Crystal, Space group, Case, Method, Result, experimental value
SrMgSi, P-6m2, -, PBEsol, direction-averaged resistivity scaling figure of merit (ρ_0λ) 32.98 10⁻¹⁶ Ω m²; ρλ figure of merit for basal-plane transport 47.97 10⁻¹⁶ Ω m²; ρ × λ parallel to the c axis 20.29 10⁻¹⁶ Ω m²; polycrystalline Poisson's ratio ν (Hill average) 0.240; longitudinal acoustic velocity (polycrystalline average) 4.958 km s⁻¹; polycrystalline transverse sound velocity 2.900 km s⁻¹, -
trigonal AlIn3P4, "P3m1, No. 156", -, GFN1-xTB (tight binding), volume per atom 25.2 Å^3/atom, -
tetragonal AlBGa2N4, "P-42m, No. 111", -, PBEsol, polycrystalline transverse sound velocity 5.275 km s⁻¹; Debye temperature derived from elastic moduli 820.4 K, -
orthorhombic C2VW, "Pmm2, No. 25", -, PBEsol, resistivity ρ at 300 K 28.2 micro-ohm cm, -
rhombohedral KLaO2, "R-3m, No. 166", -, WC, volume per atom 18.2 Å^3/atom, volume 18.49 Å³/atom (diffraction)
cubic BiK3, "Fm-3m, No. 225", -, PET-MAD-S 1.6 (machine-learned potential), volume per atom 39.5 Å^3/atom, BiK3 (P63/mmc): volume 45.17 Å³/atom (diffraction)
rhombohedral MoNTa, "R3m, No. 160", -, PET-OMat-S (machine-learned potential), Voigt–Reuss–Hill shear modulus 72.01 GPa; polycrystalline Young's modulus (Hill) 197.4 GPa; c11 344.4 GPa; c12 197.1 GPa; c13 205.8 GPa; c33 388.2 GPa, -
cubic Ba2O6RuTa, "Fm-3m, No. 225", -, PBEsol, average DOS within approximately ±0.2 eV of the Fermi level 0.352 states/eV per atom; spin polarisation in the vicinity of the Fermi level -74.48 %; Voigt–Reuss–Hill shear modulus 96.23 GPa; polycrystalline Young's modulus (Hill) 246.7 GPa; maximum local spin moment 0.733 Bohr magnetons; polycrystalline Poisson's ratio ν (Hill average) 0.282, -
tetragonal C2SiTi, "P-4m2, No. 115", ε_biax = -1% in the (110) plane, PBEsol, strain perpendicular to the (110) plane 1.238 %, -
cubic BP, -, "(110) plane strained biaxially by +1.5%, remaining dimensions unchanged", GW (G0W0@PBE), calculated bandgap energy 1.85 eV, unstrained BP (F-43m): band gap 2.0 eV (298 K)
α-GeTe, R3m, -2.4% biaxial strain in the (0001) plane, PBE, strain energy per atom 9.655 meV/atom; ⟨σ_∥⟩ (tension positive) -2.259 GPa, -
cubic Mg3O4Sr, "Pm-3m, No. 221", -, HSE06@PBE, calculated bandgap energy 3.82 eV, -